Computed values

| formula | space group | case | theory | remark | result | measured |
|---|---|---|---|---|---|---|
| Ga₂Al₂PAs₃ | P1 | neutral antisite Ga on the As sublattice (site 3 of 3), 32-atom supercell, referenced to the pure elements | PBEsol | doubtful: it includes the strain energy of another functional's geometry | formation energy E_f 2.9 eV | - |
| 3C-SiC | F-43m | (110) surface, 9.2 Å film, hydrogen-capped | PBE | - | E_vac − E_VBM 5.1 eV | - |
| SiSn | F-43m | (110) surface, 10.7 Å film, hydrogen-capped | PBEsol | - | E_vac − E_VBM 4.5 eV | - |
| WTe2 | Pmn21 | sheet, 3 layers | r2SCAN+rVV10 | doubtful: the result may have an error that comes from the set-up or the analysis | work function 4.6 eV | WTe2 (Pmn21): work function = 4.9 eV ((001) face, laser ARPES) |
| (100) TaMoC₂ surface | Imm2 | t_film = 7.4 Å | PBEsol | - | work function 4.1 eV | - |
| TiMo | Cmmm | (010) surface, 4.7 Å film | PBEsol | - | density of states within about 0.2 eV of the Fermi energy 1.377 states/eV per atom | - |
| (112̄0) TaNbN₂ surface | P6̄m2 | t_film = 8.9 Å | PBEsol | - | mean nearest-neighbour distance 2.103 Å; film thickness (nucleus to nucleus) 7.346 Å; shortest interatomic distance 2.004 Å | - |
| GeSiN2S | Cm | - | PBEsol+D3 | - | hole eff. mass (directional harmonic avg.) 1.488 m_e | - |
| CoCuSn2 | P-3m1 | (10-10) surface, 13.8 Å film | PBEsol | - | mean nearest-neighbour distance 2.513 Å; film thickness (nucleus to nucleus) 12.22 Å; shortest interatomic distance 2.480 Å | - |
| LiBeAs | P4/nmm | - | B3LYP | - | theoretical largest Eg near the Fermi energy 2.357 eV; theoretical energy gap between occupied and unoccupied states 2.357 eV | - |
| Ge₃Sn₃N₈ | P6̄ | - | PBE | - | lattice parameter a 8.512 Å; lattice constant c 3.278 Å; mass density 5.538 g/cm³; mean nearest-neighbour distance 1.914 Å; average distance from N to its 3 nearest neighbors 1.963 Å | - |
| MgPb₃I₈ | P2/m | two-dimensional structure, 1 ML | PBEsol+D3 | - | electron affinity 3.4 eV | - |